praseodymium orthotantalate (PrTaO<sub>4</sub>) (space group P2<sub>1</sub>/c, monoclinic) by HSE06 (remark: 4f levels left out) => calculated energy band gap 5.2 eV
HfN (space group P63/mmc) by r²SCAN => cell volume per atom 12 Å³/atom; vs experimental value: HfN (Fm-3m): volume 11.53 Å³/atom (diffraction)
Au<sub>3</sub>(BN<sub>4</sub>O<sub>12</sub>)(NO<sub>2</sub>)<sub>4</sub>(NO<sub>3</sub>)<sub>12</sub> (space group P-1, triclinic), (11-1) surface plane by r²SCAN+rVV10 (remark: perhaps lowered by a distortion) => γ<sub>surf</sub> 0.2 J/m2
AgMg<sub>2</sub>InTe<sub>4</sub> (space group I-42m, tetragonal), (102) surface plane by the study of adsorption in HSE06 (starting from r²SCAN+rVV10's structures) => HSE06-calculated oxygen adsorption energy ΔE_O 0.99 eV, HSE06-calculated sulfur adsorption energy ΔE_S 0.26 eV, E<sub>ads</sub>(O) − E<sub>ads</sub>(S) (HSE06) 0.73 eV
Ba2MgAsP (space group Cmc21), (010) surface by r²SCAN => γ<sub>surf</sub> 0.7 J/m2
Bi<sub>6</sub>MoO<sub>12</sub> (space group R-3, rhombohedral) by an optimally tuned hybrid with spin-orbit coupling => calculated energy band gap 2.8 eV
HfSe<sub>2</sub>Cl<sub>2</sub> (space group C2/m, monoclinic) by HSE06+D3 => calculated smallest direct band-gap energy E<sub>g</sub>,dir 1.57 eV, calculated band gap including spin-orbit coupling 1.42 eV, mass density 5.78 g/cm³, formation energy ΔE<sub>cp</sub> relative to the most competing phases 27 meV per atom
BaIn<sub>6</sub>Sn (space group P4/mmm, tetragonal) by r²SCAN => mass density 6.48 g/cm³, formation energy ΔE<sub>cp</sub> relative to the most competing phases 28 meV per atom, cohesive energy per atom 2.76 eV per atom, density of states at the Fermi level 0.39 per eV per atom
Pd<sub>5</sub>Se<sub>8</sub> (space group F-43m, cubic), (100) surface plane by r²SCAN => work function φ 5.3 eV
Pb<sub>3</sub>TiO<sub>6</sub> (space group C2/m, monoclinic), (110) surface plane by r²SCAN+rVV10 => ionisation energy I at the semilocal level 4.76 eV, semi-local DFT electron affinity (EA) 3.51 eV
Dy<sub>2</sub>FeAsO<sub>7</sub> (space group Imma, orthorhombic) by r²SCAN+U (remark: 4f levels left out) => calculated energy band gap 2.3 eV
InAsTe<sub>3</sub> (space group P2<sub>1</sub>/c, monoclinic) by r²SCAN+rVV10 => mass density 5.51 g/cm³, formation energy ΔE<sub>cp</sub> relative to the most competing phases 142 meV per atom, cohesive energy per atom 2.72 eV per atom
GaSiO<sub>3</sub> (space group P4<sub>3</sub>2<sub>1</sub>2, tetragonal) by r²SCAN+rVV10 => mass density 3.23 g/cm³, formation energy ΔE<sub>cp</sub> relative to the most competing phases 186 meV per atom, cohesive energy per atom 5.64 eV per atom
WFe3Al2 (space group Cmmm) by r²SCAN => formation enthalpy -0.1 eV per atom
silicon(IV) selenide (SiSe<sub>2</sub>) (space group P2<sub>1</sub>/c, monoclinic), Mn incorporated on the Si sublattice by r²SCAN+rVV10, against HSE06's band edges => donor ionization energy ΔE<sub>D</sub> from the conduction band edge 3.06 eV, acceptor transition level relative to the valence band maximum 1.34 eV, deepest defect level measured from the nearest band edge 1.34 eV, defect-related photoluminescence (PL) peak energy 1.49 eV, defect capture barrier E<sub>b</sub> (classical) 1.32 eV
Ca<sub>5</sub>Sb<sub>2</sub>Te<sub>2</sub> (space group R-3m, rhombohedral) by HSE06 => calculated energy band gap 1.9 eV
MgGa2GeN4 (space group I-42m) by HSE06 => calculated energy band gap 3.5 eV
Pb<sub>8</sub>Ge<sub>7</sub>VF<sub>48</sub> (space group P-1, triclinic) by PBE0 (remark: the magnetic order is undecided) => magnetic moment 0.0 Bohr magnetons per atom
H-phase Ti<sub>2</sub>CS by r²SCAN => shear modulus 141 GPa, modulus of elasticity in tension 339 GPa; vs experimental value: shear modulus 125 GPa (211 MAX phase), Young's modulus 293 GPa (polycrystal, sound velocity)
Sb<sub>14</sub>Te<sub>13</sub>S<sub>8</sub> (space group R-3, rhombohedral), (0001) surface plane by r²SCAN+rVV10 => VBM depth below vacuum 5.0 eV
Ca<sub>7</sub>CdZr<sub>12</sub>O<sub>32</sub> (space group Cm, monoclinic) by r²SCAN => bulk modulus B 123 GPa
Cd<sub>2</sub>SnGeP<sub>4</sub> (space group I-4, tetragonal) by evGW0 => calculated energy band gap 1.5 eV
Sr<sub>16</sub>WSi<sub>7</sub>O<sub>32</sub> (space group P1, triclinic), (010) surface plane by r²SCAN => γ<sub>surf</sub> 0.8 J/m2
Bi3Te2S (space group P-3m1), interstitial Ca by a hydrogen-like model (on r²SCAN+rVV10's band mass) (remark: a hydrogen-like estimate) => donor ionization energy ΔE<sub>D</sub> from the conduction band edge 0.00 eV, deepest defect level measured from the nearest band edge 0.00 eV